Computed values

[DFT-r2SCAN] B3 beryllium telluride, Fe on the Be site, 1 in 16: unit-cell parameter a = 5.688 Å, average distance from the dopant site to its 4 nearest neighbors = 2.596 Å, relative change in mean atomic volume = 1.622 %
[DFT-HSE06] GaAlS3 (Pnma), (010) surface, 5.3 Å film: ionization energy = 7.14 eV
[r²SCAN+rVV10] potassium trifluoroargentate(II) (Pnma, no. 62): V/N = 15.5 Å3/atom [measured: volume = 16.09 Å³/atom (293 K, diffraction)]
[vdW-DF2] LaSrO (P-1, no. 2): DOS near EF (about ±0.4 eV) = 1.018 states/eV per atom
[DFT-PBEsol] Mn3ZnO7 (R-3, no. 148), Li on the Zn site, 1 in 4 (remark: not the ground state): substitutional energy = -0.23 eV
[DFT-HSE06] Al7Zn2Y3 (R-3m, no. 166), neutral Zn antisite on the Al site (6-fold site), 48-atom cell, from the pure elements (remark: doubtful: it includes the strain energy of another functional's geometry): formation energy E_f = -0.01 eV
[DFT-r2SCAN] NbIr (P21/m), (001) surface, 4.9 Å film: DOS near EF (about ±0.2 eV) = 0.655 states/eV per atom
[GAM] SrMgZn2Ge2 (P-3m1), (11-20) surface, 6.4 Å film (remark: doubtful: it includes the strain energy of another functional's geometry): surface energy per unit area = 0.46 J m-2